Benchmark for Ni3Te2 (P21/m)

Volume
- calculated, PET-MAD-S 1.6 (machine-learned potential): 17.24 Å³/atom
- calculated, GGA-PBEsol: 16.64 Å³/atom
- calculated, r2SCAN+rVV10: 16.98 Å³/atom
- calculated, revPBE: 17.87 Å³/atom
- calculated, GGA-PBE: 17.72 Å³/atom
- calculated, r²SCAN: 17.33 Å³/atom
- calculated, MACE-MPA-0 (machine-learned potential): 17.49 Å³/atom
- calculated, SevenNet-l3i5 (machine-learned potential): 17.49 Å³/atom
- experiment: 17.41 Å³/atom (diffraction)